DFT-r2SCAN run on MgRh2Al (Fm-3m) finished: V/N = 13.8 Å³/atom
DFT-r2SCAN run on trigonal KSnGeH (#156) finished: V/N = 25.2 Å³/atom
r²SCAN+rVV10 run on monoclinic Li5B4C6 (#12) finished: V/N = 7.3 Å³/atom
DFT-r2SCAN run on tetragonal Hf2Si (#140) finished: V/N = 18.5 Å³/atom
DFT-r2SCAN run on orthorhombic LiInSe2 finished: V/N = 26.4 Å³/atom
r²SCAN+rVV10 run on Sb2O3 (Pccn) finished: V/N = 16.3 Å³/atom; vs lab value: volume = 16.50 Å³/atom (diffraction)
DFT-r2SCAN run on rhombohedral AsH3 (#160) finished: V/N = 19.1 Å³/atom
DFT-r2SCAN run on monoclinic WNiB2 (#11) finished: V/N = 9.4 Å³/atom
rev-vdW-DF2 run on orthorhombic BPS4 (#23) finished: V/N = 21.5 Å³/atom; vs lab value: volume = 22.15 Å³/atom (diffraction)
DFT-r2SCAN run on Dy2Ni2Sn (Immm) finished: V/N = 19.6 Å³/atom
DFT-r2SCAN run on hexagonal ordered ZrTe0.5S0.5 (#187) finished: V/N = 20.9 Å³/atom
DFT-HSE06 run on orthorhombic In3AsTe3 (#25) finished: V/N = 34.5 Å³/atom
DFT-PBEsol run on trigonal SrZrWN3 (#156) finished: V/N = 12.3 Å³/atom
DFT-HSE06 run on tetragonal Be2PdS3 (#115) finished: V/N = 15.8 Å³/atom
DFT-r2SCAN run on hexagonal Y2CuSi3 (#187) finished: V/N = 18.7 Å³/atom
r²SCAN+rVV10 run on orthorhombic CsCu2S2 (#44) finished: V/N = 22.2 Å³/atom
DFT-r2SCAN run on cubic PtSbAs (#198) finished: V/N = 20.4 Å³/atom
r²SCAN+rVV10 run on Pb2HgO2F2 (C2/m) finished: V/N = 18.4 Å³/atom
DFT-r2SCAN run on CaIn2N2 (P63/mmc) finished: V/N = 16.3 Å³/atom
DFT-r2SCAN run on orthorhombic BaMn2Ge2O7 (#63) finished: V/N = 15.9 Å³/atom
DFT-r2SCAN run on trigonal CsRb2Cl3 (#164) finished: V/N = 32.3 Å³/atom
r²SCAN+D3 run on triclinic Y(NH2)3 (#2) finished: V/N = 11.0 Å³/atom
DFT-r2SCAN run on tetragonal BaMg4Ge2 (#136) finished: V/N = 24.2 Å³/atom
DFT-r2SCAN run on La2PoO2 (I4/mmm) finished: V/N = 23.1 Å³/atom